Calculated properties

Formula	Symmetry	experiment	Method	Result
MnAu₂F₈	P1̄, no. 2	-	r2SCAN+U+rVV10	largest local spin moment inside an integration sphere 3.16 Bohr magnetons
Hf₂Ti₃Fe₂	C2/m, no. 12	-	DFT-r2SCAN	largest local spin moment inside an integration sphere 1.16 Bohr magnetons
K₃Ce₂ScSe₆	C2/m, no. 12	-	r2SCAN+rVV10	largest local spin moment inside an integration sphere 1.01 Bohr magnetons
Zr₂MnIr₃Si₄	P4̄m2, no. 115	-	DFT-r2SCAN	largest local spin moment inside an integration sphere 3.13 Bohr magnetons
Mn2Co3Ga	Cmmm	-	DFT-r2SCAN	largest local spin moment inside an integration sphere 3.30 Bohr magnetons
CoMnB2O5	P-1	-	r2SCAN+U	largest local spin moment inside an integration sphere 4.15 Bohr magnetons
orthoferrite YbFeO₃	-	-	r2SCAN+U	largest local spin moment inside an integration sphere 3.92 Bohr magnetons; mean spin splitting ⟨ΔEs⟩ of the filled bands (topmost 1 eV) 0.012 eV; average spin splitting in the lowest 1 eV of unoccupied states 0.001 eV; energy difference E_non-AM − EAM between the most stable non-altermagnetic and altermagnetic orders 0.2 meV per magnetic atom
Ag3O2(CO3)2	P21/c	-	DFT-r2SCAN	largest local spin moment inside an integration sphere 0.17 Bohr magnetons; energy difference E_non-AM − EAM between the most stable non-altermagnetic and altermagnetic orders -3.9 meV per magnetic atom
Ca₃MgU₂N₆	C2/m, no. 12	-	DFT-r2SCAN	largest local spin moment inside an integration sphere 0.85 Bohr magnetons
Ca₂RuN₂	C2/m, no. 12	-	DFT-r2SCAN	largest local spin moment inside an integration sphere 0.68 Bohr magnetons
Li₂Pb₃USe₆	C2/m, no. 12	-	r2SCAN+rVV10	largest local spin moment inside an integration sphere 2.01 Bohr magnetons
Sc₈Fe₂Ag	Imm2, no. 44	-	DFT-r2SCAN	largest local spin moment inside an integration sphere 2.36 Bohr magnetons; mean spin splitting ⟨ΔEs⟩ of the filled bands (topmost 1 eV) 0.023 eV; average spin splitting in the lowest 1 eV of unoccupied states 0.026 eV; highest degree of spin polarisation of an electric current 18 %; energy difference E_non-AM − EAM between the most stable non-altermagnetic and altermagnetic orders -11 meV per magnetic atom
AgV₂(PO₄)₃	R3̄c, no. 167	-	r2SCAN+U	largest local spin moment inside an integration sphere 0.83 Bohr magnetons; mean spin splitting ⟨ΔEs⟩ of the filled bands (topmost 1 eV) 0.004 eV; average spin splitting in the lowest 1 eV of unoccupied states 0.009 eV; energy difference E_non-AM − EAM between the most stable non-altermagnetic and altermagnetic orders 0.5 meV per magnetic atom
FeOF	I41/a	FeOF (P42/mnm): ordered moment = 4.8 μB (for Fe, 4.2 K)	r2SCAN+U	largest local spin moment inside an integration sphere 3.84 Bohr magnetons; mean spin splitting ⟨ΔEs⟩ of the filled bands (topmost 1 eV) 0.065 eV; average spin splitting in the lowest 1 eV of unoccupied states 0.014 eV; energy difference E_non-AM − EAM between the most stable non-altermagnetic and altermagnetic orders 32 meV per magnetic atom
ZrTi₂Nb	P4/mmm, no. 123	-	DFT-r2SCAN	largest local spin moment inside an integration sphere 1.11 Bohr magnetons
NbMnB₃	Cmcm, no. 63	-	DFT-r2SCAN	largest local spin moment inside an integration sphere 2.31 Bohr magnetons
RbTl₃U₂Se₆	C2/m, no. 12	-	r2SCAN+rVV10	largest local spin moment inside an integration sphere 1.97 Bohr magnetons
CoSiF6	R-3	-	r2SCAN+U	largest local spin moment inside an integration sphere 2.67 Bohr magnetons
Fe₂NiAl₄	I4/mmm, no. 139	-	DFT-r2SCAN	largest local spin moment inside an integration sphere 2.01 Bohr magnetons; mean spin splitting ⟨ΔEs⟩ of the filled bands (topmost 1 eV) 0.072 eV; average spin splitting in the lowest 1 eV of unoccupied states 0.11 eV; highest degree of spin polarisation of an electric current 31 %; energy difference E_non-AM − EAM between the most stable non-altermagnetic and altermagnetic orders 124 meV per magnetic atom
Mg₂NiWO₆	R3, no. 146	-	r2SCAN+U	largest local spin moment inside an integration sphere 1.69 Bohr magnetons
MnTaWO₆	P4₂nm, no. 102	-	r2SCAN+U	largest local spin moment inside an integration sphere 4.13 Bohr magnetons; energy difference E_non-AM − EAM between the most stable non-altermagnetic and altermagnetic orders -17 meV per magnetic atom
GdOs3O9	P21/m	-	DFT-r2SCAN	largest local spin moment inside an integration sphere 6.87 Bohr magnetons; mean spin splitting ⟨ΔEs⟩ of the filled bands (topmost 1 eV) 0.033 eV; average spin splitting in the lowest 1 eV of unoccupied states 0.022 eV; energy difference E_non-AM − EAM between the most stable non-altermagnetic and altermagnetic orders 0.1 meV per magnetic atom
PuO₂	Fm3̄m, no. 225	-	r2SCAN+U	largest local spin moment inside an integration sphere 3.64 Bohr magnetons
W2FeRh9	P4/mmm	-	DFT-r2SCAN	largest local spin moment inside an integration sphere 3.51 Bohr magnetons
CuAsO₄	I4₁md, no. 109	-	DFT-r2SCAN	largest local spin moment inside an integration sphere 0.96 Bohr magnetons; energy difference E_non-AM − EAM between the most stable non-altermagnetic and altermagnetic orders -7.0 meV per magnetic atom
LaY₂Ga	P4/mmm, no. 123	-	DFT-r2SCAN	largest local spin moment inside an integration sphere 0.35 Bohr magnetons
LiCa₃FeO₆	R3̄c, no. 167	-	r2SCAN+U	largest local spin moment inside an integration sphere 2.67 Bohr magnetons; mean spin splitting ⟨ΔEs⟩ of the filled bands (topmost 1 eV) 0.015 eV; average spin splitting in the lowest 1 eV of unoccupied states 0.008 eV; energy difference E_non-AM − EAM between the most stable non-altermagnetic and altermagnetic orders 3.2 meV per magnetic atom
Y₄Al	I4/m, no. 87	-	DFT-r2SCAN	largest local spin moment inside an integration sphere 0.13 Bohr magnetons
CrPS4	C2/m	-	r2SCAN+rVV10	largest local spin moment inside an integration sphere 2.48 Bohr magnetons
MnPS3	R-3	MnPS3 (monoclinic layered, antiferromagnetic, C2/m): ordered moment = 4.43 μB (for Mn, neutron powder diffraction)	r2SCAN+rVV10	largest local spin moment inside an integration sphere 4.33 Bohr magnetons
Y3Sc2Mg2	Cmmm	-	DFT-r2SCAN	largest local spin moment inside an integration sphere 0.27 Bohr magnetons
La₂Fe₂Ga₂C	C2/m, no. 12	-	DFT-r2SCAN	largest local spin moment inside an integration sphere 2.15 Bohr magnetons